Computed values

Experiment gives Bi2GeTe4 (R-3m) a highest zone-centre phonon of 159.8 cm⁻¹ (single crystal, 4 K, Raman scattering). optB88-vdW gives Bi2GeTe4 (R-3m) (remark: without LO-TO splitting) a highest Γ-point phonon frequency of 151 cm-1.

MACE-MPA-0 (machine-learned potential) predicts that Mn2NZn2 (Cmmm) (remark: not the ground state; without LO-TO splitting) has a highest Γ-point phonon frequency of 386 cm-1.

BLYP+D3 gives PbSeTeZn (Pmm2) (remark: without LO-TO splitting) a highest Γ-point phonon frequency of 204 cm-1.

MACE-MPA-0 (machine-learned potential) predicts that Li3As (P63/mmc) (remark: without LO-TO splitting) has a highest Γ-point phonon frequency of 414 cm-1.

SevenNet-l3i5 (machine-learned potential) gives Co3Cu5 (P-6m2) (remark: without LO-TO splitting) a highest Γ-point phonon frequency of 334 cm-1.

MACE-MPA-0+D3(BJ) (machine-learned potential) gives a freestanding sheet of gallium selenide (under an in-plane biaxial strain of +2.4%) (remark: without LO-TO splitting) a highest Γ-point phonon frequency of 279 cm-1.

PET-MAD-S 1.6 (machine-learned potential) predicts that ordered Cd0.5Zn0.5O (R3m) (+3% equibiaxial strain in (10-10)) (remark: without LO-TO splitting) has a highest Γ-point phonon frequency of 533 cm-1.

SevenNet-l3i5 (machine-learned potential) gives GeIr3PdSi3 (Pm) (remark: without LO-TO splitting) a highest Γ-point phonon frequency of 396 cm-1.

Experiment gives Ge (Fd-3m) a highest zone-centre phonon of 300.6 cm⁻¹ (diamond, Raman). MACE-MPA-0 (machine-learned potential) predicts that diamond-cubic germanium (Fd-3m) (remark: without LO-TO splitting) has a highest Γ-point phonon frequency of 274 cm-1.

LDA gives PbSSeZn (P3m1) (+3% [0001] uniaxial strain) (remark: without LO-TO splitting) a highest Γ-point phonon frequency of 307 cm-1.

PET-OMat-S+D3(BJ) (machine-learned potential) gives ORbTeY (Pmm2) (-0.75% equibiaxial strain in (001)) (remark: without LO-TO splitting) a highest Γ-point phonon frequency of 396 cm-1.

PBEsol predicts that NiW (P4/mmm) (-3.6% biaxial (001) strain at constant perpendicular cell length) (remark: without LO-TO splitting) has a highest Γ-point phonon frequency of 281 cm-1.